{"formula": "CuCa8", "sg": "Fm-3m", "xc": "TPSS", "remark": "doubtful: it includes the strain energy of another functional's geometry", "enthalpy of formation [eV atom⁻¹]": 0.02}
{"formula": "Mg2Cd2HgTe5", "sg": "Cm", "case": "-2% biaxial strain in the (001) plane", "xc": "PET-MAD-S 1.6 (machine-learned potential)", "E_strain [meV/atom]": 3.786, "average in-plane stress (σxx + σyy)/2 (tensile > 0) [GPa]": -0.916}
{"formula": "NbHf3", "sg": "Cmcm", "xc": "PET-OMat-S (machine-learned potential)", "B0 [GPa]": 111}
{"formula": "RbMnBi", "sg": "P4/nmm", "xc": "PBEsol+SOC", "remark": "not the ground state", "density of states within about 0.2 eV of the Fermi energy [states/eV per atom]": 0.714, "largest atomic spin magnetic moment [Bohr magnetons]": 4.003, "largest orbital moment magnitude on any atom [Bohr magnetons]": 0.087, "experiment": "ordered moment = 4.24 μB (powder, for Mn, 4.2 K, neutron diffraction)"}
{"formula": "AuTa4C2As", "sg": "P-6m2", "case": "biaxially strained by -0.8% in the (0001) plane", "xc": "r2SCAN meta-GGA", "remark": "doubtful: the average over energy may be far from the value at the Fermi level itself, and can even change the other way", "density of states within about 0.2 eV of the Fermi energy [states/eV per atom]": 0.355}
{"formula": "Ni4Y2MgGe3", "sg": "P-4m2", "xc": "PET-OMat-S (machine-learned potential)", "Hill shear modulus [GPa]": 34.44, "E_Hill [GPa]": 93.48, "C11 [GPa]": 149.6, "C12 [GPa]": 74.47, "C13 [GPa]": 99.42, "C33 [GPa]": 138.4}
{"formula": "Si5C", "sg": "Fmmm", "xc": "HSE06 hybrid DFT", "theoretical band gap [eV]": 0.00}
{"formula": "Ba2CaRuSe6", "sg": "I4/m", "xc": "mBEEF", "remark": "doubtful: it includes the strain energy of another functional's geometry", "enthalpy of formation [eV atom⁻¹]": -1.24}